{"formula": "HgP₂", "sg": "Pna2₁", "case": "+0.75% uniaxial strain along [001]", "xc": "optB88-vdW", "mean atomic volume [Å³/atom]": 23}
{"formula": "TaW₂MoP₄", "sg": "Pmm2", "xc": "HISS", "theoretical band-gap energy [eV]": 0.0}
{"formula": "Sc₆CoNi₃Zn₂", "sg": "I4mm", "case": "+1.6% biaxial strain in the (001) plane, other dimensions held", "xc": "r2SCAN", "wavenumber of the lowest-lying optical phonon at the Brillouin zone centre (negative if imaginary) [cm-1]": 75.46}
{"formula": "CsRbLi₄Br₆", "sg": "C2/m", "xc": "HSE06", "remark": "doubtful: it includes the strain energy of another functional's geometry", "E_f [eV atom⁻¹]": -1.8}
{"formula": "copper indium diselenide", "sg": "Pm", "case": "at 0.5 GPa", "xc": "rVV10", "mean atomic volume [Å³/atom]": 24, "lab value": "CuInSe2 (I-42d) at ambient pressure: volume 24.26 Å³/atom (diffraction)"}
{"formula": "YNi₃Au₂", "sg": "P6/mmm", "xc": "r2SCAN+rVV10", "mean atomic volume [Å³/atom]": 16}
{"formula": "InGa4N5", "sg": "R3m", "xc": "PET-MAD-S 1.6+D3(BJ) (machine-learned potential)", "wavenumber of the lowest-lying optical phonon at the Brillouin zone centre (negative if imaginary) [cm-1]": 67.57, "orientation-averaged phonon thermal conductivity at 300 K [W/mK]": 80.86, "lattice contribution to the thermal conductivity normal to the c axis at 300 K [W/mK]": 99.81, "lattice thermal conductivity κL along c at 300 K [W/mK]": 42.95, "orientation-averaged phonon thermal conductivity at 300 K for isotopically pure material [W/mK]": 93.23, "lab value": "InGa4N5 (alloy, P63mc): thermal conductivity 4.7 W/(m K) (film, doped, 125 nm, along c, 295 K, time-domain thermoreflectance)"}
{"formula": "Sc4InN5", "sg": "Immm", "xc": "PBEsol", "remark": "doubtful", "wavenumber of the lowest-lying optical phonon at the Brillouin zone centre (negative if imaginary) [cm-1]": 119.1, "mean high-frequency relative permittivity": 10.42, "heat-capacity-weighted average of the mode Grüneisen parameters at 300 K": 1.843, "orientationally averaged refractive index in the long-wavelength limit": 3.228}
{"formula": "CdAl₂Te₄", "sg": "P4̄2m", "xc": "r2SCAN", "remark": "doubtful", "direction-averaged hole mass mh (harmonic mean) [m_e]": 0.636}
{"formula": "BaAl₂Te₄", "sg": "I422", "xc": "PBEsol", "E_f [eV atom⁻¹]": -0.9}
{"formula": "Ba₂SrNP", "sg": "P4/mmm", "xc": "HISS+SOC", "mean atomic volume [Å³/atom]": 29}
{"formula": "KSr₂Nb₃O₁₀", "sg": "P4/mmm", "xc": "SevenNet-l3i5 (machine-learned potential)", "E_f [eV atom⁻¹]": -2.7}
{"formula": "Sc₂MnAuC", "sg": "P4/mmm", "xc": "MACE-MPA-0 (machine-learned potential)", "remark": "not the ground state", "single-crystal elastic constant C44 [GPa]": 49.44, "Hill-averaged Poisson ratio": 0.271, "isotropic aggregate VP [km s⁻¹]": 4.504, "shear sound speed (polycrystalline) [km s⁻¹]": 2.526, "Debye characteristic temperature from elastic data [K]": 335.7}
{"formula": "Ga₄Al₂Sb₃P₃", "sg": "P3m1", "xc": "PBEsol", "E_f [eV atom⁻¹]": -0.2}
{"formula": "ordered Mg₀.₇₅Cd₀.₂₅O", "sg": "Pmmm", "case": "+1.5% uniaxial strain along [100]", "xc": "LDA", "mean high-frequency relative permittivity": 3.890, "orientationally averaged refractive index in the long-wavelength limit": 1.972}
{"formula": "ordered Ga₀.₃₇₅Al₀.₆₂₅P", "sg": "R3m", "xc": "PET-OMAD-S (machine-learned potential)", "mean atomic volume [Å³/atom]": 20}
{"formula": "Sc₆TaO₁₂", "sg": "R3̄", "xc": "TM", "E_f [eV atom⁻¹]": -3.4}
{"formula": "In₂Al₃As₄Bi", "sg": "R3m", "xc": "PBEsol", "bulk modulus K [GPa]": 58}
{"formula": "Na₂NiO₂", "sg": "P3̄m1", "xc": "vdW-DF", "E_f [eV atom⁻¹]": -1.1}
{"formula": "Sr₂CaAg", "sg": "P4mm", "xc": "PBEsol", "ρλ figure of merit for c-axis transport [10⁻¹⁶ Ω m²]": 19.91}
{"formula": "La₄NiAl₃", "sg": "Pmm2", "xc": "PBEsol", "DOS within ~0.2 eV of EF [states/eV per atom]": 1.081}
{"formula": "graphite (carbon)", "sg": "P6₃/mmc", "case": "+1.2% shear strain between [11-20] and [0001]", "xc": "r2SCAN+rVV10", "mean nearest-neighbour distance [Å]": 1.418, "shortest C–neighbor distance in the first coordination shell [Å]": 1.418, "longest C–neighbour distance in the first coordination sphere [Å]": 1.418}
{"formula": "Pb₃CdS₂Se₂", "sg": "R3m", "xc": "DD-r2SCANH", "theoretical band-gap energy [eV]": 1.1}
{"formula": "AgCuAl2Se4", "sg": "I-4", "xc": "r2SCAN", "direction-averaged hole mass mh (harmonic mean) [m_e]": 0.568}
{"formula": "BaCa2Zn2", "sg": "Cmmm", "xc": "r2SCAN", "Debye characteristic temperature from elastic data [K]": 190.5}
{"formula": "Mg₂LuAg", "sg": "F4̄3m", "xc": "r2SCAN", "density ρ [g/cm³]": 6.465, "mean nearest-neighbour distance [Å]": 3.024, "unit cell dimension a [Å]": 6.983, "mean distance d_avg of the 8 nearest atoms from the Lu site [Å]": 3.024}
{"formula": "Ti₄PbGe", "sg": "P6̄m2", "xc": "vdW-DF3-opt2", "remark": "doubtful: it includes the strain energy of another functional's geometry", "ΔH_mix relative to Ti₂Ge (P63/mmc) and Ti₂Pb (P63/mmc) [meV per atom]": 57.12}
{"formula": "Ni₂Bi", "sg": "Fd3̄m", "xc": "SevenNet-0 (machine-learned potential)", "remark": "without LO-TO splitting", "top zone-centre optical mode [cm-1]": 211}
{"formula": "Rh₂Ga₂Sn", "sg": "P3̄m1", "xc": "optB86b-vdW", "mean atomic volume [Å³/atom]": 17}
{"formula": "Ga₂Si₂O₇", "sg": "C2/m", "xc": "r2SCAN", "mean atomic volume [Å³/atom]": 10}
{"formula": "H₂P₂ZrO₆", "sg": "P3̄m1", "xc": "SevenNet-l3i5+D3(BJ) (machine-learned potential)", "wavenumber of the lowest-lying optical phonon at the Brillouin zone centre (negative if imaginary) [cm-1]": -54.28}
{"formula": "RuCuAl", "sg": "Fmmm", "xc": "BLYP", "DOS within ~0.2 eV of EF [states/eV per atom]": 0.745}